PBEsol predicts that GaAl2P3 (Cmc21) has an E_form of -0.52 eV per atom. r2SCAN gives CsNaPH (112̄0) (P3m1) (20.3 Å thick film) a surface energy per unit area of 0.35 J/m2. r2SCAN+D3(BJ) gives an isolated sheet of NbPtS₂Se₂ (Pm) (1 layer thick) a density of states N(E) averaged over approximately E_F ± 0.2 eV of 0.580 states/eV per atom. r2SCAN+SOC gives a neutral silicon-site vacancy (VSi) in Ge₅Si₂ (Imma) (Si-rich environment, 28 atoms per supercell) (remark: doubtful: a label or description may not fit the structure that was computed) a formation energy of 2.69 eV. PBEsol gives a (100)-cut slab of CaNiCN (thickness t ≈ 9 Å (ordered-cell indices), Sr substitution at the outermost Ca sites) a density of states N(E) averaged over approximately E_F ± 0.2 eV of 0.472 states/eV per atom. PBEsol predicts that a neutral Sb-on-Bi antisite in Sr3Pd6Bi2Sb (P-3m1) (36-atom cell) has a density of states N(E) averaged over approximately E_F ± 0.4 eV of 0.326 states/eV per atom. r2SCAN+SOC gives intermetallic Ir₂AuZn₃ (110) (P4/mmm) (8.7 Å thick film) a density of states N(E) averaged over approximately E_F ± 0.2 eV of 0.524 states/eV per atom. r2SCAN gives the (111) facet of Ti₆Ga₂O (titanium gallium oxide) (Fm3̄m) (13.9 Å thick film) a mean distance to the closest neighbouring atom of 2.255 Å, an extent of the slab's atomic coordinates along the surface normal of 11.93 Å and a smallest interatomic separation of 2.057 Å. PET-OMat-S (machine-learned potential) predicts that lead replacing thallium (PbTl) in Tl₂ZrBr₆ (thallium zirconium bromide) (C2/m) (1 of 8 replaced) has an energy of substitution of 0.71 eV. AM05 predicts that intermetallic Ba₂LaAg₆ (101̄0) (P6/mmm) (21.6 Å thick film) has a vacuum work function of 2.20 eV. HSE03 gives rutile-type silica a calculated largest energy gap near the Fermi level of 7.364 eV and a calculated energy separation between the highest filled and lowest empty states of 7.364 eV. Experiment gives it an optical gap of 8.75 eV (single crystal, 290 K, optical absorption threshold). r2SCAN+rVV10 gives palladium on a lattice site (PdNi) in hcp nickel (1 of 36 replaced) (remark: doubtful: it includes the strain energy of another functional's geometry) an energy of substitution of 0.28 eV. HSEsol gives the (010) surface of SrRhBi (P21/m) (11.3 Å film) (remark: doubtful: it includes the strain energy of another functional's geometry) a surface energy per unit area of 0.98 J/m2. PBEsol predicts that a neutral oxygen interstitial (Oᵢ) in intermetallic YAl₆ (P4/nbm) (28-atom host supercell) has a density of states N(E) averaged over approximately E_F ± 0.4 eV of 0.285 states/eV per atom. r2SCAN+rVV10 predicts that a neutral strontium-site vacancy (VSr) (16-fold site) in intermetallic Sr₃Zn₂Al₇ (C2/m) (36-atom supercell, elemental reference states) (remark: doubtful: it includes the strain energy of another functional's geometry) has a formation energy of 2.24 eV. LDA (VWN) predicts that a (001)-cut slab of intermetallic Sr₃Rh₄Zn₂ (thickness t ≈ 8 Å (ordered-cell indices), Pd substitution at the outermost Rh sites) (remark: doubtful) has a density of states N(E) averaged over approximately E_F ± 0.2 eV of 0.724 states/eV per atom. PBEsol gives intermetallic Pd₃PtIn₄ (Im3̄m) a density of states N(E) averaged over approximately E_F ± 0.4 eV of 0.345 states/eV per atom, a highest zone-center phonon frequency of the computed cell of 174.4 1/cm and a mixing energy relative to PdIn and PtIn in the Pm3̄m structure of -4.185 meV per atom. TM predicts that a neutral yttrium-site vacancy (VY) (site 2 of 2) in Y₃Sc₄N₇ (yttrium scandium nitride) (Immm) (28-atom host supercell) (remark: doubtful: the moment doesn't fit the electron count, so bands are partly filled on this k-mesh) has a total spin magnetic moment of the cell of 2.039 μB and a maximum site-projected spin moment of 0.302 μB. HSE06 gives a neutral nickel-site vacancy (VNi) in Ti₂Pt₂NiCuZn₂ (P4̄m2) (32-atom host supercell) a density of states N(E) averaged over approximately E_F ± 0.4 eV of 0.512 states/eV per atom. r2SCAN gives Ge substituting for Bi (next to 4 Bi and 8 Th) in ThBi (Imma) (1 in 16) a lattice constant a of 6.940 Å, a lattice parameter b of 10.60 Å, a lattice constant c of 6.629 Å, a mean dopant–neighbour distance over the 12 closest atoms of 3.426 Å and a ΔV/V (per-atom volumes) of -1.078 %. BEEF-vdW predicts that yttrium replacing titanium (YTi) in L12 TiRh₃ (12.5% Y-doped) has a density of states N(E) averaged over approximately E_F ± 0.4 eV of 0.967 states/eV per atom. r2SCAN gives a neutral P vacancy (next to 2 Al and 2 In) in InAl4P2As3 (Cm) (30-atom cell) a mean radial displacement of the defect's first coordination shell (positive outward) of -0.193 Å and a greatest distance moved by any host atom of 0.429 Å. r2SCAN gives intermetallic NbMo₃ (R3̄m) a lattice constant a of 8.991 Å, a lattice constant c of 2.771 Å, a D_calc of 9.777 g/cc, a mean distance to the closest neighbouring atom of 2.755 Å and a smallest interatomic separation of 2.755 Å. HSE06 predicts that zirconium replacing lanthanum (ZrLa) (next to 3 Rh) in intermetallic La₈Rh₃Co (R3̄m) (1 of 16 replaced) has an energy of substitution of 0.96 eV. r2SCAN predicts that MgSc3Ni2 (P4/mmm) has a volume of 18.3 Å^3/atom. r2SCAN gives strontium titanate (010) (P2₁/m) (5.8 Å thick film) a conduction band minimum below the vacuum level of 1.30 eV. In the lab, SrTiO3 (Pm-3m) shows an electron affinity of 3.9 eV. optPBE-vdW gives manganese replacing iron (MnFe) in Ta₃FeS₆ (tantalum iron sulfide) (P6₃22) (1 of 4 replaced) a density of states N(E) averaged over approximately E_F ± 0.4 eV of 0.325 states/eV per atom, a spin polarisation in the vicinity of the Fermi level of 12.06 %, a total spin magnetic moment of the cell of 6.428 μB and a maximum site-projected spin moment of 3.850 μB. PBEsol predicts that Ir substituting for Fe in LiLa2FeO6 (R-3) (1 in 4) (remark: not the ground state) has a calculated largest energy gap near the Fermi level of 0.383 eV and a calculated energy separation between the highest filled and lowest empty states of 0.000 eV. TM gives Sc₄AsTe₄ (C2/m) a density of states N(E) averaged over approximately E_F ± 0.2 eV of 0.334 states/eV per atom. r2SCAN+rVV10 gives TiCoGe (titanium cobalt germanide) (Cmc2₁) a volume of 13.7 Å^3/atom. r2SCAN+rVV10 predicts that Ge6AsNO8F6 (R3) (remark: doubtful: the cell and its end members may not have kept one structure) has a mixing energy relative to Ge₃NO₄F₃ and Ge₃AsO₄F₃ in the R3 structure of 4.860 meV per atom. r2SCAN gives intermetallic LaPtGa₃ (100) (I4mm) (6.5 Å thick film) a calculated E_gap of 0.00 eV.